Calculated properties

| formula | symmetry | system | measured | method | remark | IP [eV] |
|---|---|---|---|---|---|---|
| SSe₃Sn₃ | - | neutral vacancy on the Sn sublattice (V_Sn) (next to 1 S and 3 Se) in a sheet, cell size N_atoms = 28 | - | r2SCAN | doubtful | 5.06 |
| Bi₂Se₂Te(100) surface | No. 71 | 12.7-Å-thick slab | - | PBEsol | - | 5.22 |
| Hf₂Pt₃S₇Se₃ | - | 2D slab | - | HISS+SOC | doubtful | 6.29 |
| astatine (At) | - | substitutional Te impurity (Te_At) in a sheet, 1 in every 32 substituted | - | r2SCAN | - | 5.96 |
| F₈MgO₂V₂ | - | neutral vacancy on the vanadium sublattice (v_V) in a sheet, cell size N_atoms = 26 | - | PBEsol | doubtful | 9.23 |
| Br₂ORb₄(001) surface | No. 139 | 8.5-Å-thick slab | - | WC | - | 2.56 |
| CsKPdH4 | I-4m2 | (100) surface, 9.1 Å film | - | PBEsol | - | 4.47 |
| CrS2 | R3m | sheet, 3 layers | - | HSE06+D3 | doubtful | 6.19 |
| Cd₂S₃Zn(100) surface | No. 31 | 8.0-Å-thick slab | - | r2SCAN | - | 6.32 |
| Li2BaSrSb2 | P-3m1 | (11-20) surface, 12.1 Å film | - | r2SCAN+D3(BJ)-ATM | - | 3.67 |
| Lu₂O₅Zr | - | (001)-cut slab, thickness ≈ 11 Å, indices referred to the ordered cell, Sc substituted for the outermost Lu | - | PBEsol | - | 5.19 |
| PdS₄Sn | No. 10 | 2D slab, 1-layer-thick film | - | HSE12s | doubtful: this k-mesh is coarse for a metal | 7.04 |
| GdKS₂(112̄0) surface | No. 166 | 4.0-Å-thick slab | - | HSE06 | - | 5.72 |
| F₃GeK | - | (100)-cut slab, thickness ≈ 14 Å, indices referred to the ordered cell, Rb substituted for the outermost K | - | HISS | - | 5.86 |
| BaCaSi(100) surface | No. 62 | 4.2-Å-thick slab | - | r2SCAN+rVV10 | - | 2.37 |
| B4NP2As | Cm | (010) surface, 4.6 Å film | - | TM | - | 5.73 |
| AgC₂Rb(110) surface | No. 123 | 15.8-Å-thick slab | - | HISS | - | 6.00 |
| AsCrTe(001) surface | No. 198 | 9.4-Å-thick slab | - | HISS | - | 5.53 |
| Ca₂MgO₃(001) surface | No. 71 | 9.8-Å-thick slab | - | HSE03 | - | 3.97 |
| GeO₈Ti₂Zr(010) surface | No. 35 | 9.9-Å-thick slab | - | HSE06 | - | 8.07 |
| In₂N₄ScY(100) surface | No. 119 | 4.7-Å-thick slab | - | PBEsol | - | 4.06 |
| C₂N₂H₅Cl | No. 36 | 2D slab, 1-layer-thick film | - | rSCAN | doubtful | 7.75 |
| CdZnO2 | Cmc21 | (010) surface, 19.0 Å film | - | r2SCAN+SOC | - | 5.43 |
| AsPSr₂Zn | - | (100)-cut slab, approximately 14 Å thick, indexed in the unit cell of the ordered structure | - | HSE06 | - | 3.44 |
| In2Ga3P5 | I-4m2 | (100) surface, 4.0 Å film | - | r2SCAN | - | 5.50 |
| CdSb₂Si | - | (110)-cut slab, thickness ≈ 9 Å, indices referred to the ordered cell, Bi substituted for the outermost Sb | - | SG4 | - | 4.25 |
| ordered Ba₀.₅Ca₀.₅O(010) surface | No. 62 | 3.7-Å-thick slab | - | r2SCAN | - | 2.42 |
| Mg2CdSe2Te | Cmc21 | (100) surface, 13.0 Å film | - | PBEsol+D3 | - | 5.80 |
| Ba₄Br₅Sb(110) surface | No. 12 | 19.0-Å-thick slab | - | PBEsol | - | 3.97 |
| rubidium tin trichloride (RbSnCl₃) | No. 11 | (001) facet, 7.8-Å-thick slab | - | HISS | - | 6.58 |
| P₂SrZn₂(101) surface | No. 139 | 11.2-Å-thick slab | P2SrZn2 (P-3m1): ionisation energy = 5 eV (powder, photoelectron yield spectroscopy) | HISS | - | 5.33 |
| FrGaS2 | C2/c | (001) surface, 10.9 Å film | - | r2SCAN | - | 5.46 |